Computed values

Ag24MnO32Sb7 (C2, #5), pH: 7 by a Pourbaix diagram (r2SCAN, with tabulated energies of ions and oxides) -> energy above the Pourbaix hull at pH = 7 and E = 1.23 V 0.11 eV atom⁻¹, mole fraction of constituent elements other than O and H leached or evolved as gas at 1.23 V, pH 7 97 %, Pilling–Bedworth ratio for the O-containing solids formed at pH 7 and 1.23 V 0.0
Ba6Mo3O18W (R3, #146) by HSE06 -> calculated electronic band gap 4.4 eV
Ca2Cl5Cs3I2 (I4/mmm, #139) by HSE06 -> calculated electronic band gap 5.5 eV
NiSi2Zr (Cmcm, #63) by r2SCAN, Reuss's bound at 300 K -> Reuss bulk modulus K_R at room temperature (r2SCAN) 162.2 GPa
TiSBr (Pmmn) by r2SCAN+rVV10 -> mass density 4.07 g/cm^3, energy relative to competing phases 20 meV atom⁻¹, DOS at E_F 0.33 per eV per atom
BaO3Pb (Pnma, #62) by r2SCAN+rVV10 -> crystal elongation from the Wulff construction 1.67, flatness of the minimum-surface-energy crystal shape 1.018, average surface energy γ_avg of the Wulff particle 0.81 J m-2, formation energy at a particle size of 5 nm -1.758 eV atom⁻¹, sphericity of the equilibrium crystal shape 0.91
LiO5V2 (Pmn21, #31) by r2SCAN+U -> largest atom-resolved magnetic moment 0.64 Bohr magnetons, spontaneous magnetization 0.00 T, E(lowest non-FM order) − E(FM) -16 meV per magnetic atom
CuK5Sb2 (R-3m, #166) by r2SCAN+rVV10 -> V/N 35 Å³ per atom
Cu2Te2Se (P-1) by r²SCAN -> V/N 24 Å³ per atom
LaRh4Sc5 (P4/mmm, #123) by r2SCAN+rVV10 -> formation energy from the elements -0.8 eV atom⁻¹
KSe2Tl3 (C2/m, #12) by r2SCAN+rVV10 -> calculated electronic band gap 0.3 eV
Ba3Sb3Sc (P21/c, #14), H_i defect by the study of a defect (r2SCAN+rVV10, against HSE06's band edges) -> defect formation energy at mid-gap under the most favorable growth conditions 0.79 eV
NaO5SiTa (C2/c, #15), (10-1) surface plane by r²SCAN -> γ_surf 1.2 J m-2
Ag8Al8CaO32Zn15 (I-4, #82) by r2SCANh -> calculated electronic band gap 1.7 eV
C2GdKO6 (C2/c, #15) by PBEsol, at the ground state's structure -> estimated depth of the Ce³⁺ 5d level below the conduction band edge 0.70 eV
Zr2O(PO4)2 (Cmce), (100) surface by HSE06, as a correction to r2SCAN+rVV10 -> HSE06 ionization potential 8.98 eV, E_vac − E_CBM (HSE06, most stable face) 2.92 eV